{"formula": "niobium phosphide (NbP)", "sg": "I41md, tetragonal", "xc": "PET-OMAD-S (machine-learned potential)", "C44 [GPa]": 91.18, "Poisson's ratio (Hill)": 0.276, "aggregate compressional wave velocity V_P [km/s]": 6.753, "polycrystalline shear wave velocity [km/s]": 3.757, "Debye temperature derived from elastic moduli [K]": 498.9, "experimental value": "C44 = 109 GPa (tetragonal non-centrosymmetric, single crystal, 77 K, ultrasound pulse-echo)"}
{"formula": "wurtzite InSb", "sg": "P63mc", "xc": "PBEsol", "remark": "doubtful", "C44 [GPa]": 16.12, "Poisson's ratio (Hill)": 0.308, "Vickers hardness (empirical model) [GPa]": 2.841, "aggregate compressional wave velocity V_P [km/s]": 3.457, "polycrystalline shear wave velocity [km/s]": 1.821, "Debye temperature derived from elastic moduli [K]": 186.0, "experimental value": "InSb (F-43m): Poisson's ratio = 0.298 (isotropic average of measured elastic constants), Knoop hardness = 220 kgf/mm² (25 g load, orientation-dependent), longitudinal speed of sound = 3.59 km/s (293 K), transverse speed of sound = 1.91 km/s (293 K); InSb (zincblende, F-43m): Debye temperature = 203 K (300 K)"}
{"formula": "In3Al2GaN6", "sg": "P31m, trigonal", "xc": "PET-OMat-S (machine-learned potential)", "C44 [GPa]": 67.15, "Poisson's ratio (Hill)": 0.270, "Vickers hardness (empirical model) [GPa]": 11.79, "aggregate compressional wave velocity V_P [km/s]": 6.608, "polycrystalline shear wave velocity [km/s]": 3.709, "Debye temperature derived from elastic moduli [K]": 516.5}
{"formula": "InAl2As3", "sg": "P3m1, trigonal", "case": "in the unit cell of InAl2Sb3", "xc": "PET-OMAD-S (machine-learned potential)", "C44 [GPa]": 24.35, "Poisson's ratio (Hill)": 0.036, "aggregate compressional wave velocity V_P [km/s]": 3.898, "polycrystalline shear wave velocity [km/s]": 2.704, "Debye temperature derived from elastic moduli [K]": 279.1}
{"formula": "LaCr2BO6", "sg": "R32", "xc": "MACE-MPA-0 (machine-learned potential)", "remark": "not the ground state", "C44 [GPa]": 31.66, "Poisson's ratio (Hill)": 0.351, "aggregate compressional wave velocity V_P [km/s]": 6.421, "polycrystalline shear wave velocity [km/s]": 3.075, "Debye temperature derived from elastic moduli [K]": 461.5}
{"formula": "CuAu-ordered Ga2AsSb", "xc": "PBE", "remark": "doubtful", "C44 [GPa]": 38.25, "Poisson's ratio (Hill)": 0.268, "Vickers hardness (empirical model) [GPa]": 4.369, "aggregate compressional wave velocity V_P [km/s]": 4.200, "polycrystalline shear wave velocity [km/s]": 2.363, "Debye temperature derived from elastic moduli [K]": 261.1}
{"formula": "Ni9Pt2Co", "sg": "P4/mmm, tetragonal", "xc": "MACE-MPA-0 (machine-learned potential)", "C44 [GPa]": 128.7}
{"formula": "NbSiC2", "sg": "P3m1, trigonal", "xc": "PET-MAD-S 1.6 (machine-learned potential)", "C44 [GPa]": 74.47, "Poisson's ratio (Hill)": 0.279, "aggregate compressional wave velocity V_P [km/s]": 8.261, "polycrystalline shear wave velocity [km/s]": 4.576, "Debye temperature derived from elastic moduli [K]": 658.0}
{"formula": "CrFeNi2", "sg": "P4mm, tetragonal", "xc": "MACE-MPA-0 (machine-learned potential)", "C44 [GPa]": 128.5, "Poisson's ratio (Hill)": 0.310, "aggregate compressional wave velocity V_P [km/s]": 5.987, "polycrystalline shear wave velocity [km/s]": 3.139, "Debye temperature derived from elastic moduli [K]": 466.1}
{"formula": "AuAg2PdIn", "sg": "R3m, rhombohedral", "xc": "SevenNet-l3i5 (machine-learned potential)", "C44 [GPa]": 26.76, "Poisson's ratio (Hill)": 0.412, "aggregate compressional wave velocity V_P [km/s]": 3.222, "polycrystalline shear wave velocity [km/s]": 1.246, "Debye temperature derived from elastic moduli [K]": 158.9}
{"formula": "MnRu2CoGe2", "sg": "P3m1", "xc": "SevenNet-l3i5 (machine-learned potential)", "C44 [GPa]": 41.27}
{"formula": "Ba4TlCdSn2", "sg": "R-3m, rhombohedral", "xc": "SevenNet-0 (machine-learned potential)", "C44 [GPa]": 4.64}
{"formula": "trigonal selenium", "sg": "P3121, trigonal", "xc": "PET-MAD-S 1.6 (machine-learned potential)", "C44 [GPa]": 7.30, "Poisson's ratio (Hill)": 0.250, "aggregate compressional wave velocity V_P [km/s]": 1.823, "polycrystalline shear wave velocity [km/s]": 1.052, "Debye temperature derived from elastic moduli [K]": 110.5, "experimental value": "C44 = 18.3 GPa (at room temperature, on a single crystal), Poisson's ratio = 0.27 (trigonal, isotropic value calculated from elastic data), longitudinal speed of sound = 3350 m/s, or 3.35 km/s (293 K), Debye temperature = 150 K (hexagonal, determined at low temperature); Se (amorphous): transverse speed of sound = 0.96 km/s (290 K)"}
{"formula": "Sn3SiC4", "sg": "P-43m, cubic", "xc": "PBEsol", "C44 [GPa]": 134.6, "Poisson's ratio (Hill)": 0.229, "Vickers hardness (empirical model) [GPa]": 15.39, "aggregate compressional wave velocity V_P [km/s]": 6.803, "polycrystalline shear wave velocity [km/s]": 4.035, "Debye temperature derived from elastic moduli [K]": 547.7}
{"formula": "TiMoS4", "sg": "P-6m2, hexagonal", "xc": "PBE+D3(BJ)", "C44 [GPa]": 11.80, "Poisson's ratio (Hill)": 0.264}
{"formula": "BaSnRu2O6", "sg": "P4/mmm, tetragonal", "xc": "SevenNet-l3i5 (machine-learned potential)", "C44 [GPa]": 52.67}
{"formula": "Ba2TiTaO6", "sg": "P4/mmm", "xc": "PET-OMat-S (machine-learned potential)", "C44 [GPa]": 94.44, "Poisson's ratio (Hill)": 0.246, "aggregate compressional wave velocity V_P [km/s]": 6.283, "polycrystalline shear wave velocity [km/s]": 3.646, "Debye temperature derived from elastic moduli [K]": 503.4}
{"formula": "ScTiTaO6", "sg": "P42nm, tetragonal", "xc": "MACE-MPA-0+D3(BJ) (machine-learned potential)", "C44 [GPa]": 95.59, "Poisson's ratio (Hill)": 0.300}
{"formula": "InGaP2", "sg": "P3m1", "xc": "GFN1-xTB (tight binding)", "C44 [GPa]": 26.26, "Poisson's ratio (Hill)": 0.301, "Vickers hardness (empirical model) [GPa]": 4.925, "aggregate compressional wave velocity V_P [km/s]": 5.197, "polycrystalline shear wave velocity [km/s]": 2.773, "Debye temperature derived from elastic moduli [K]": 319.2}
{"formula": "YIr", "sg": "Pm-3m, cubic", "case": "in the unit cell of LuIr", "xc": "rVV10", "C44 [GPa]": 69.25}
{"formula": "ScAlN2", "sg": "P4/mmm, tetragonal", "xc": "SevenNet-l3i5 (machine-learned potential)", "C44 [GPa]": 169.2, "Poisson's ratio (Hill)": 0.237, "aggregate compressional wave velocity V_P [km/s]": 9.969, "polycrystalline shear wave velocity [km/s]": 5.854, "Debye temperature derived from elastic moduli [K]": 890.9}
{"formula": "WMoB", "sg": "P3m1, trigonal", "xc": "PET-OMat-S (machine-learned potential)", "C44 [GPa]": 123.3, "Poisson's ratio (Hill)": 0.295, "aggregate compressional wave velocity V_P [km/s]": 5.865, "polycrystalline shear wave velocity [km/s]": 3.162, "Debye temperature derived from elastic moduli [K]": 447.0}
{"formula": "rock-salt niobium carbide", "xc": "PBE+SOC", "C44 [GPa]": 167.5, "Poisson's ratio (Hill)": 0.226, "aggregate compressional wave velocity V_P [km/s]": 8.602, "polycrystalline shear wave velocity [km/s]": 5.120, "Debye temperature derived from elastic moduli [K]": 752.6, "experimental value": "C44 = 150 GPa (rock salt, single crystal), Poisson's ratio = 0.22 (298 K), Debye temperature = 740 K (NaCl type, from elastic constants)"}
{"formula": "Li4WO4", "sg": "I4/mmm", "xc": "MACE-MPA-0 (machine-learned potential)", "C44 [GPa]": 34.06, "Poisson's ratio (Hill)": 0.291, "aggregate compressional wave velocity V_P [km/s]": 5.834, "polycrystalline shear wave velocity [km/s]": 3.168, "Debye temperature derived from elastic moduli [K]": 468.3}